DFT results

HSE run on C₈H₉F₈N₄NiP in P4/nmm, no. 129 finished: calculated Eg^dir = 3.66 eV
HSE run on CrTiVSe₄ in Cm, no. 8 finished: calculated Eg^dir = 1.38 eV
HSE run on BaReH9 in Cmcm finished: calculated Eg^dir = 5.10 eV, calculated Eg (with SOC) = 4.85 eV, calculated minimum vertical band gap in the presence of SOC = 4.85 eV
r²SCAN+U run on Nd₃Ti₄O₁₂ in Pnma, no. 62 (remark: 4f levels left out) finished: calculated Eg^dir = 0.86 eV
GW (G0W0 from r²SCAN) run on Ba₂MgMoO₆ in Fm3̄m, no. 225 finished: calculated Eg^dir = 3.86 eV, quasi-particle pole strength at the valence band top = 0.74, quasiparticle weight at the conduction band minimum = 0.78, calculated Eg (with SOC) = 3.80 eV, calculated minimum vertical band gap in the presence of SOC = 3.86 eV [expt.: band gap 2.7 eV (powder, diffuse reflectance)]
HSE run on Zn₂CrSbO₆ in P2₁/m, no. 11 finished: calculated Eg^dir = 3.28 eV, calculated Eg (with SOC) = 3.18 eV
HSE run on Ca₃B₂N₄ in Cmce, no. 64 finished: calculated Eg^dir = 4.02 eV, calculated Eg (with SOC) = 3.65 eV
HSE run on Ba₂CrSbO₆ in Fm3̄m, no. 225 finished: calculated Eg^dir = 2.93 eV, calculated Eg (with SOC) = 2.93 eV
GW (G0W0 from r²SCAN) run on MnTiO3 in R3c finished: calculated Eg^dir = 3.10 eV, calculated Eg (with SOC) = 3.07 eV, quasi-particle pole strength at the valence band top = 0.69, quasiparticle weight at the conduction band minimum = 0.70
r²SCAN run on La₂P₄O₁₃ in C2/c, no. 15 finished: calculated Eg^dir = 5.48 eV
HSE run on Th(NO₃)₂(OH)₂·2H₂O in C2/c, no. 15 finished: calculated Eg^dir = 5.57 eV, calculated Eg (with SOC) = 5.52 eV, calculated minimum vertical band gap in the presence of SOC = 5.56 eV
HSE run on Ra₂ZrSnO₆ in Fm3̄m, no. 225 finished: calculated Eg^dir = 5.52 eV, calculated Eg (with SOC) = 5.49 eV, calculated minimum vertical band gap in the presence of SOC = 5.52 eV